DFT results

Compound, Space group, System, Method, Remark, Result, expt.
In2NaBr3, Immm, Immm order, GGA-PBEsol, doubtful: it relaxed to a cell whose proportions differ from the given one's by over 8%, calculated bandgap energy 1.39 eV, -
Y5SeP4, R-3m, -, HSE, -, atomic volume 22.9 Å3/atom, -
rock-salt indium phosphide, -, +2.4% uniaxial strain along [110], r2SCAN+D3(BJ), -, calculated bandgap energy 0.00 eV, unstrained InP (F-43m): band gap = 1.35 eV (300 K)
Sn2Pb6Se6TeS, Imm2, -, MS2, doubtful: the gap is so narrow that the bands may be crossed or inverted, calculated bandgap energy 0.02 eV, -
BiLaCa2O6, C2/m, -, r²SCAN, -, calculated lowest direct band-gap energy E_dir 2.256 eV, -
VSiC2, P3m1, +0.5% uniaxial strain along [11-20], HSE, -, density of electronic states g(E) within roughly 0.4 eV on either side of the Fermi level 0.217 states/eV per atom, -
HoNaRbKF6, P4/nmm, -, GGA-PBEsol, -, formation energy per atom -3.20 eV per atom, -
V3IrGaTe8, R3m, -, GGA-PBEsol, -, atomic volume 23.7 Å3/atom, -
AlCuRu2, P2/m, -, r²SCAN, -, atomic volume 13.3 Å3/atom, -
Ga4CdSb4S, R3m, +2.4% uniaxial strain along [11-20], WC, -, atomic volume 28.7 Å3/atom, -
Ga2PbIr2, P6_3/mmc, -, GGA-PBEsol, -, density of electronic states g(E) within roughly 0.2 eV on either side of the Fermi level 0.393 states/eV per atom; G_VRH 34.85 GPa; VRH-averaged elastic modulus E 96.22 GPa; elastic stiffness c11 151.2 GPa; elastic stiffness c12 114.6 GPa; elastic stiffness c13 122.8 GPa, -
SrSb2O4, R-3m, -, r2SCAN+D3(BJ), -, atomic volume 18.0 Å3/atom, -
VIn2F6, C2/m, spins ferromagnetic, BEEF-vdW, -, magnetization M 0.11 μ_B/atom, -
BiCoRbCl6, P312, no spin, r²SCAN, -, length of lattice vector a 6.716 Å; lattice parameter c 7.049 Å; ρ 3.414 g/cm³; mean distance to the closest neighbouring atom 2.504 Å, -
Zr2Co3NiSi4, P-4m2, -, r²SCAN, doubtful, atomic volume 13.4 Å3/atom, -
Pb7SiC4, P3m1, at 2 GPa, rVV10, -, atomic volume 24.2 Å3/atom, -
bcc molybdenum, -, -1.2% uniaxial strain along [001], SG4, -, atomic volume 15.3 Å3/atom, unstrained Mo (Im-3m): volume = 15.57 Å³/atom (diffraction)
Hf3Pb2CaO9, Cmmm, at 4.5 GPa, GW (G0W0@PBE), -, calculated lowest direct band-gap energy E_dir 3.830 eV, -
PtHfCa4O8, P2/m, -4.5% biaxial strain in the (010) plane, r²SCAN, -, atomic volume 12.1 Å3/atom, -
strontium carbide-II, C2/c, -, HSE, -, calculated bandgap energy 3.49 eV, -
AlGa2AgLa, I-4m2, -, GGA-PBEsol, without LO-TO splitting, highest optical phonon frequency at Γ 264 cm⁻¹, -
NbTiPbBaO6, I4/mmm, -, vdW-DF3-opt2, -, density of electronic states g(E) within roughly 0.4 eV on either side of the Fermi level 0.242 states/eV per atom, -
InB5P3As3, Cm, +3% shear strain between [100] and [010], r²SCAN, -, density of electronic states g(E) within roughly 0.4 eV on either side of the Fermi level 0.111 states/eV per atom; E(ε) − E(0) 3.613 meV/atom; shear stress 2.636 GPa, -
SrCaP2Te3Se3, P1, -, HSE06+D3, -, calculated lowest direct band-gap energy E_dir 2.739 eV, -